Computed values

CaFe2O4-type SrY₂O₄ / DD-r²SCANH with spin-orbit coupling / calculated bandgap: 6.49 eV; vs expt.: band gap = 6.1 eV (vacuum-ultraviolet reflectance)